Computed values

Sc3InN4 (P-43m), -1% biaxial strain in the (111) plane | PBE (remark: doubtful) | hole mass (harmonic mean over directions): 3.637 m_e
Hf2TiMoSi2 (P21/m), -2.4% biaxial strain in the (010) plane | PBE | lattice constant a: 6.769 Å | lattice constant b: 3.669 Å | lattice constant c: 8.046 Å | density: 9.257 g/cm³ | mean distance to the nearest neighbour: 2.609 Å | shortest distance from Hf to its first shell of neighbours: 2.717 Å
Li₂TiWO₆ (No. 146) | PBE | energy of formation: -2.47 eV per atom
PbO (No. 31) | HSE06@PBE | computed band gap: 2.62 eV [lab value: PbO (tetragonal alpha-PbO (litharge), P4/nmm): band gap 1.8 eV (single crystal, reflectivity)]
Hg₂CuSn (No. 225) | PBE (remark: without LO-TO splitting) | top optical phonon: 80 cm⁻¹
NbSiC₂ (No. 6), biaxial ε∥ = +2.4%, (001) plane | PBEsol | density of states within about 0.4 eV of the Fermi level: 0.333 states/eV per atom | energy relative to the unstrained cell: 11.54 meV/atom | mean in-plane stress, positive in tension: 6.327 GPa
ordered Sn₁.₅Ge₀.₅C (No. 156) | r2SCAN | density of states within about 0.2 eV of the Fermi level: 0.140 states/eV per atom
TaNbC (Cm) | WC | density of states within about 0.4 eV of the Fermi level: 0.385 states/eV per atom